First-principles data

- AgTlS (P-6m2, no. 187): N12 bulk modulus 42 GPa
- ordered Mg0.5Hg0.5Te (C2/m, no. 12): DFT (PBEsol) bulk modulus 22 GPa
- PdAu2In (I-4m2, no. 119): hybrid DFT (HSE06) bulk modulus 137 GPa
- HfSnO (P3m1, no. 156): hybrid DFT (HSE06) bulk modulus 42 GPa
- CdCoCu4O6 (Pmm2): DFT (PBEsol) (remark: not the ground state) bulk modulus 87 GPa
- Na2InYIBr5 (P1, no. 1): DFT (PBEsol) bulk modulus 16 GPa
- Ta4Nb2C5N (Cm, no. 8): SevenNet-l3i5 (machine-learned potential) bulk modulus 294 GPa
- LiZrNO (P-6m2, no. 187): DFT (LDA) bulk modulus 177 GPa
- ScAsSSe3 (P1, no. 1): DFT (PBEsol) bulk modulus 24 GPa
- rock-salt MgSe: DFT (r2SCAN) bulk modulus 67 GPa; vs lab value: bulk modulus 62.8 GPa (powder, energy-dispersive X-ray diffraction under pressure)
- Hf4Cr (I4/m, no. 87): hybrid DFT (HSE06) bulk modulus 112 GPa
- Sr3SeTe2 (P-3m1): MACE-MPA-0 (machine-learned potential) bulk modulus 35 GPa